DFT results

crystal; symmetry; case; observed; theory; V/N [Å³ per atom]
orthorhombic HfScLiCuSn₄; Pmm2, No. 25; -; -; PET-OMat-S (machine-learned potential); 20.6
monoclinic AuAgBr₅; C2/m, No. 12; +1.6% (100) biaxial strain; -; r²SCAN+D3(BJ); 32.4
Ti2SiBiTe2; P-4m2; -; -; r²SCAN+rVV10; 21.4
rhombohedral Zn₂SnSiO₆; R3, No. 146; -; -; OFR2; 9.9
tetragonal Ti₄RuAu; P4/mmm, No. 123; -; -; GGA-PBEsol; 15.6
trigonal V₄Mo₃Ir₂; P-3m1, No. 164; under 8 GPa pressure; -; GGA-PBEsol; 13.5
L10 iron platinum; -; -; volume = 13.70 Å³/atom (diffraction); r²SCAN; 13.9
monoclinic HfPd₂Se₆; C2/m, No. 12; -; -; rVV10; 23.9
orthorhombic Mn₄GaSn; Cmmm, No. 65; -; -; r²SCAN; 12.6
tetragonal GeSn₄S₂Te₃; I4/mmm, No. 139; -; -; HSE; 28.1
monoclinic K₂AuGaF₆; C2/m, No. 12; -; -; r²SCAN; 18.2
tetragonal MgNi₂Al; P4/mmm, No. 123; -; -; MACE-MPA-0 (machine-learned potential); 13.0
orthorhombic CuPt₂NiAl₄; Cmmm, No. 65; -; -; r²SCAN; 13.4
rhombohedral IrRh₂CoAl₄; R-3m, No. 166; -; -; GAM; 13.1
fluorite-type strontium dichloride; Fm-3m, No. 225; -; volume = 28.30 Å³/atom (diffraction); r²SCAN+D3(BJ); 28.0
tetragonal ScCrO₄; I4₁/amd, No. 141; spin-restricted; -; GGA-PBEsol; 11.4